DFT results

With DFT (PBEsol), we obtain for HfO2 in P42/nmc (+1.5% uniaxial strain along [001]) (remark: without LO-TO splitting) a top optical phonon of 677 cm⁻¹. When unstrained HfO2 (P21/c) is measured, the highest zone-centre phonon is 773 cm⁻¹ (Raman scattering).
With DFT-LDA, we obtain for FePt2Ni5 in P4/mmm a density of states within about 0.2 eV of the Fermi level of 1.308 states/eV per atom, a spin polarisation near the Fermi level of -54.27 % and a largest spin moment on one atom of 2.851 μB.
Calculations on LiInO2 (lithium indate) in P41212 with DFT (PBEsol) (remark: without LO-TO splitting) yield a top optical phonon of 622 cm⁻¹.
Calculations on chalcopyrite lithium gallium ditelluride with r2SCAN meta-GGA yield a mean electron mass of 0.50 electron masses.